Computed values

Q: What does PBE give for LaTaO4 in P-4m2 (remark: doubtful: it includes the strain energy of another functional's geometry)?
A: The E_form is -3.04 eV atom⁻¹.

Q: What does LDA give for monoclinic VNbO4 (vanadium niobium oxide) in P2_1 (no spin) (remark: doubtful: it includes the strain energy of another functional's geometry)?
A: The relative energy vs. FM start is 109.9 meV per V atom.

Q: What does PBE give for CdZn2Al2O6 in R3m?
A: The electron band mass is 0.30 m_0.

Q: What does PBE give for LiAuO in Fddd?
A: The largest Au–ligand distance in the first coordination shell is 2.098 Å.

Task: estimate the PBEsol result for wurtzite lithium bromide (-3% uniaxial strain along [1-100]).
Answer: atomic volume 24.3 Å³ per atom
As measured, unstrained LiBr (Fm-3m) has a volume of 20.81 Å³/atom (diffraction).

Task: estimate the PBE result for orthorhombic intermetallic IrCo2Ni in Pmm2.
Answer: magnetic moment 1.11 μB per atom

Task: estimate the LDA result for hexagonal titanium nitride (TiN) in P6_3/mmc.
Answer: E_form -1.85 eV atom⁻¹
Experimentally, TiN (NaCl type, Fm-3m) has a formation enthalpy of -336 kJ/mol, or -1.74 eV/atom (298 K).

Task: estimate the PBE+D3(BJ) result for K3LaI6 in Fm-3m (on the lattice of K3LaBr6).
Answer: calculated band-gap energy 3.26 eV

Task: estimate the PBE result for hexagonal ordered Si0.5Sn0.5 in P-6m2.
Answer: atomic volume 27.9 Å³ per atom

Q: What does PET-OMat-S (machine-learned potential) give for tetragonal BaFe2HfO6 (barium iron hafnium oxide) in P4/mmm (remark: without LO-TO splitting)?
A: The highest-frequency Γ mode without LO–TO splitting is 796 cm⁻¹.

Task: estimate the GFN1-xTB (tight binding) result for monoclinic ordered Ga0.875Al0.125P0.375As0.625 in Cm (-0.8% biaxial strain in the (001) plane).
Answer: strain energy 0.997 meV/atom and mean in-plane normal stress in the tension-positive convention -0.870 GPa

Task: estimate the MS2 result for NaLaHfSnO6 in I-4.
Answer: calculated band-gap energy 4.46 eV

Q: What does PBEsol give for B2 cobalt aluminide?
A: The density of electronic states g(E) within roughly 0.2 eV on either side of the Fermi level is 0.400 states/eV per atom, the free-carrier plasma energy averaged over all directions is 4.009 eV and the ρ × λ (directional average) is 17.18 10⁻¹⁶ Ω m².

Task: estimate the PW91 result for orthorhombic Ca3NAs in Pnma (remark: doubtful: it includes the strain energy of another functional's geometry).
Answer: E_form -1.30 eV atom⁻¹

Task: estimate the PBEsol result for In3Ga3NAs5 in Pm (+0.8% uniaxial strain along [001]).
Answer: largest N–ligand distance in the first coordination shell 2.304 Å and average transverse strain -0.199 %

Q: What does PET-OMAD-S (machine-learned potential) give for B1 zirconium carbide?
A: The longitudinal wave velocity of the polycrystalline aggregate is 7.880 km/s, the transverse acoustic velocity vT in polycrystalline form is 4.588 km/s and the Debye temperature derived from elastic moduli is 649.2 K.
Measurements on it find a longitudinal speed of sound of 8.24 km/s (298 K) and a Debye temperature of 700 K (from elastic constants, per gram-atom of alloy).

Q: What does PBEsol give for hexagonal HfZrCN in P-6m2 (-1% biaxial strain in the (0001) plane) (remark: doubtful: it includes the strain energy of another functional's geometry)?
A: The strain energy is -3.768 meV/atom.

Task: estimate the r2SCAN result for cubic intermetallic LiPdGa2 in Fm-3m (at 5 GPa).
Answer: atomic volume 13.6 Å³ per atom
As measured, LiPdGa2 (Fm-3m) at ambient pressure has a volume of 13.87 Å³/atom (diffraction).

Q: What does PW91 give for hexagonal Li2PbSi (lithium lead silicide) in P6_3/mmc (remark: doubtful)?
A: The density of electronic states g(E) within roughly 0.2 eV on either side of the Fermi level is 0.360 states/eV per atom.

Q: What does LDA give for monoclinic AlB4N3As2 in Cm?
A: The calculated band-gap energy is 0.56 eV.

Q: What does PBE+D3(BJ) give for rock-salt potassium bromide (at 1 GPa)?
A: The atomic volume is 33.5 Å³ per atom.
In experiments on KBr (Fm-3m) at ambient pressure, the volume is 35.69 Å³/atom (diffraction).

Q: What does SevenNet-0 (machine-learned potential) give for tetragonal CaFeCO2 in P4/mmm (remark: without LO-TO splitting)?
A: The highest-frequency Γ mode without LO–TO splitting is 990 cm⁻¹.

Task: estimate the PBEsol result for rhombohedral nickel trialuminide (NiAl3) in R-3m.
Answer: density of electronic states g(E) within roughly 0.2 eV on either side of the Fermi level 0.313 states/eV per atom and average vF 6.884 10⁵ m/s

Task: estimate the PET-OMat-S (machine-learned potential) result for cubic intermetallic GdLaPd4 in F-43m (-2% biaxial strain in the (001) plane).
Answer: atomic volume 19.6 Å³ per atom